Computed values

When orthorhombic Cu5Ag3 (Cmmm) is calculated with DFT (PBEsol), the volume is 13.4 Å³ per atom.
We ran OFR2 on hexagonal NaSe (sodium diselenide) (P63/mmc) and found that its volume is 24.4 Å³ per atom.
We ran HSE06 hybrid DFT on zinc blende Sn0.5Ge0.5 ((001) in-plane biaxial strain of +4.5%) and found that its volume is 30.2 Å³ per atom.
When NiAu4Ag (P4/mmm) is calculated with HSE06 hybrid DFT, the volume is 16.3 Å³ per atom.
When tetragonal Au4Pt (I4/m) ((100) in-plane biaxial strain of +0.75%) is calculated with PET-OMAD-S (machine-learned potential), the volume is 16.5 Å³ per atom.
We ran r2SCAN meta-GGA on monoclinic ordered LiMgIn0.5Ga0.5O3 (C2) and found that its volume is 9.5 Å³ per atom.
When tetragonal ordered Mg0.5Zn0.5Te (I-42d) ((110) in-plane biaxial strain of -0.5%) is calculated with DFT (PBEsol), the volume is 30.4 Å³ per atom.
When trigonal ordered In0.5Al0.5P0.25As0.75 (P3m1) ((10-10) in-plane biaxial strain of -1.2%) is calculated with PET-MAD-S 1.6 (machine-learned potential), the volume is 24.6 Å³ per atom.
When rhombohedral Pb3Sn2Se2Te3 (R3m) (-2.4% strain applied along the [1-100] axis) is calculated with MACE-MPA-0 (machine-learned potential), the volume is 32.1 Å³ per atom.
When monoclinic Zn2PbCs2Te4 (C2/m) is calculated with MACE-MPA-0+D3(BJ) (machine-learned potential), the volume is 36.3 Å³ per atom.
We ran DFT (PBEsol) on hexagonal SnTi2 (P63/mmc) (pressure: 12 GPa) and found that its volume is 16.3 Å³ per atom. Experimentally, SnTi2 (P63/mmc) at ambient pressure has a volume of 17.81 Å³/atom (diffraction).
When orthorhombic Lu3LaO6 (Pmn21) is calculated with r2SCAN meta-GGA, the volume is 12.9 Å³ per atom.
We ran DFT (PBEsol) on rhombohedral ordered Ga0.875Al0.125N (R3m) and found that its volume is 11.3 Å³ per atom.
When triclinic CdLi2GeSe2S2 (P1) is calculated with DFT (PBEsol), the volume is 22.7 Å³ per atom.
When post-perovskite magnesium metasilicate (+2% strain applied along the [010] axis) is calculated with SCAN+rVV10, the volume is 8.2 Å³ per atom. When unstrained MgSiO3 (Pbca) is measured, the volume is 10.43 Å³/atom (diffraction).
When stannite-type ZnCu2SiTe4 (pressure: 3 GPa) is calculated with DFT-LDA, the volume is 24.0 Å³ per atom.